Computed values

When famatinite-type Cu3SbSe4 is calculated with vdW-DF-cx, the V/N is 22.5 Å³/atom. In the lab, Cu3SbSe4 (I-42m) shows a volume of 22.59 Å³/atom (diffraction). We ran vdW-DF3-opt2 on dimolybdenum nitride (Mo2N) in I41/amd, No. 141 and found that its lattice parameter a is 4.239 Å and its c is 7.974 Å. Measurements on it find a = 4.204 Å (β, tetragonal).